First-principles data

With WC, we obtain for ScYTl2Te3S [Pm] a volume of 29.7 Å³ per atom. Calculations on RbLi2BiBr3Cl3 [P1] with GGA-PBEsol yield a volume of 31.4 Å³ per atom. Calculations on HfTaF₆ [Fm-3m, cubic] with SCAN+rVV10 (remark: doubtful: a missing or small moment may come from starting with too little spin, or none) yield a volume of 17.2 Å³ per atom. Calculations on CaLu₂Au₃ [P4/mmm, tetragonal] with GGA-PBEsol yield a volume of 21.7 Å³ per atom. With GGA-PBEsol, we obtain for Mg₅Se₃Te₂ [Imm2, orthorhombic] a volume of 28.8 Å³ per atom. With r2SCAN meta-GGA, we obtain for ScNiSn [F-43m, cubic] a volume of 19.2 Å³ per atom. In the lab, ScNiSn (Pnma) shows a volume of 18.03 Å³/atom (diffraction). Calculations on BiInO₃ [R3c, rhombohedral] with r2SCAN meta-GGA yield a volume of 14.5 Å³ per atom. In experiments on BiInO3 (Pna21), the volume is 13.99 Å³/atom (diffraction). With GGA-PBEsol, we obtain for Ru₂TiCN₂ [I4/mmm, tetragonal] a volume of 9.6 Å³ per atom.